DFT results

Q: What does vdW-DF-cx give for AlIn₆PAs₆ [No. 8] (-1% biaxial strain parallel to (010)) (remark: doubtful: the gap is so narrow that the bands may be crossed or inverted)?
A: The calculated smallest direct gap is 0.131 eV.

Task: estimate the HSE06@PBE result for wurtzite SnC [P63mc].
Answer: calculated Eg 1.73 eV

Task: estimate the DFT-r2SCAN result for ZnSn₇O₈ [No. 8] (remark: doubtful: it includes the strain energy of another functional's geometry).
Answer: formation energy from the elements -1.25 eV/atom

Task: estimate the PET-OMat-S (machine-learned potential) result for hcp Cu (-1.2% biaxial strain parallel to (112̄0)).
Answer: lowest zone-center optical phonon frequency (negative if imaginary) 100.1 1/cm

Q: What does PBE+D3(BJ) give for Mg2ZnCl6 [C2/m]?
A: The average volume per atom is 21.8 A^3/atom.

Task: estimate the DFT-r2SCAN result for cubic TiH₂.
Answer: density 3.865 g/cm³, average nearest-neighbor distance ⟨dNN⟩ 1.909 Å, lattice constant a 4.409 Å and mean distance d_avg of the 8 nearest atoms from the Ti site 1.909 Å
Measurements on TiH2 (Fm-3m) find a density of 3.738 g/cm³ (fcc, X-ray density) and a = 4.448 Å (CaF2 type).

Q: What does PET-OMat-S+D3(BJ) (machine-learned potential) give for anatase-type ZrO₂ [No. 141]?
A: The average volume per atom is 14.4 A^3/atom.
When ZrO2 (P21/c) is measured, the volume is 11.74 Å³/atom (diffraction).

Task: estimate the DFT-PBE result for HfRb₄Se₄ [No. 215] (remark: doubtful: it includes the strain energy of another functional's geometry).
Answer: formation energy from the elements -1.22 eV/atom